We ran PBEsol on CrMn2Ru (No. 225) (remark: doubtful) and found that its net spin moment is 0.98 μB/atom.
We ran TM on Co2GaGe (No. 225) (biaxially strained by +4.5% in the (001) plane, cell otherwise fixed) and found that its net spin moment is 0.35 μB/atom.
When Fe2CuAl3 (No. 123) (+0.75% uniaxial strain parallel to [110]) is calculated with PBEsol, the net spin moment is 0.06 μB/atom.
We ran PBEsol0 on InFeF6 (No. 2) (-1% uniaxial strain parallel to [11-20]) and found that its net spin moment is 0.00 μB/atom.
When Fe6BSi2 (No. 189) is calculated with r²SCAN-L, the net spin moment is 1.40 μB/atom.
We ran AM05 on rutile chromium(IV) oxide (No. 136) (remark: not the ground state) and found that its net spin moment is 0.00 μB/atom. As measured, it has a saturation moment per atom of 0.69 μB (low-temperature saturation value).
When Hf4CoAg (No. 123) is calculated with LDA, the net spin moment is 0.00 μB/atom.
We ran MS2 on FeIr2Mg3 (No. 123) (remark: not the ground state) and found that its net spin moment is 0.49 μB/atom.
When NdTaSbO (No. 129) is calculated with PBEsol+SOC, the net spin moment is 0.68 μB/atom.
When Li2VI3F (No. 71) is calculated with PBEsol+SOC, the net spin moment is 0.43 μB/atom.
We ran PBEsol on Heusler FeCo2Ge (Fm-3m) (+2.4% uniaxial strain along [110]) and found that its net spin moment is 1.35 μB/atom. In the lab, unstrained FeCo2Ge (full-Heusler, Fm-3m) shows a saturation moment per atom of 1.435 μB.
When PtNO2F6 (No. 65) is calculated with HISS, the net spin moment is 0.10 μB/atom.
We ran PBEsol on ZrFe3Co2 (Imm2) and found that its net spin moment is 1.46 μB/atom.
When Ba2LuFeO6 (No. 225) is calculated with r²SCAN-L (remark: not the ground state), the net spin moment is 0.30 μB/atom.
We ran TASK on VHf2S3Se3 (No. 156) and found that its net spin moment is 0.12 μB/atom.
When Ag4RhNi (No. 97) is calculated with PBEsol+SOC, the net spin moment is 0.17 μB/atom.
We ran LDA on Hf2TaMoS4Se4 (No. 12) (remark: not the ground state) and found that its net spin moment is 0.00 μB/atom.
When CuCl3 (No. 12) (-3.6% [001] uniaxial strain, lateral dimensions fixed) is calculated with r²SCAN+D3(BJ), the net spin moment is 0.00 μB/atom.
We ran HSE12s on EuMn2P2 (No. 164) and found that its net spin moment is 3.40 μB/atom.
When Mn2OsSi (No. 216) is calculated with OFR2 (remark: not the ground state), the net spin moment is 0.50 μB/atom.
When BaSr2FeO5 (No. 71) is calculated with r²SCAN+rVV10, the net spin moment is 0.30 μB/atom.
When Sr2CuCoSi2 (No. 115) is calculated with AM05, the net spin moment is 0.04 μB/atom.
We ran MGGAC on MnNiPdO6 (No. 149) and found that its net spin moment is 0.33 μB/atom.
We ran PBEsol on MgRuCoSi (F-43m) (on the lattice of MgRuRhSi) and found that its net spin moment is 0.00 μB/atom.